Co2NiAl3 intermetallic (space group C2/m), -4.5% (001) biaxial strain | DFT-LDA | average DOS within approximately ±0.2 eV of the Fermi level: 0.456 states/eV per atom | strain energy per atom: 46.42 meV atom⁻¹ | mean in-plane normal stress in the tension-positive convention: -15.02 GPa
CsFH2Sr (space group P4/mmm), +2% (001) biaxial strain | HSE06 hybrid DFT | theoretical Eg: 3.82 eV
LaAgGa6 intermetallic (space group P4/mmm) | DFT (PBEsol) | bulk elastic modulus: 79 GPa
TaVSn intermetallic (space group Imma) | LAK | average DOS within approximately ±0.2 eV of the Fermi level: 0.571 states/eV per atom
ordered Mg0.2Hg0.8S0.2Se0.2Te0.6 (space group Cm) | r2SCAN+D3(BJ)-ATM | E_f: -0.43 eV per atom
TaCoCu4 intermetallic (space group F-43m) | HSE06 hybrid DFT (remark: doubtful: a missing or small moment may come from starting with too little spin, or none) | E_f: 0.29 eV per atom
M-type lutetium orthotantalate (space group C2/c) | HSE06 hybrid DFT | theoretical Eg: 5.65 eV
CaIn2O4 (space group Fd-3m), -3.6% biaxial strain in the (001) plane | HSE06 hybrid DFT | theoretical Eg: 3.56 eV; vs measured: unstrained CaIn2O4 (orthorhombic, Pnma): band gap 3.88 eV (powder, diffuse reflectance)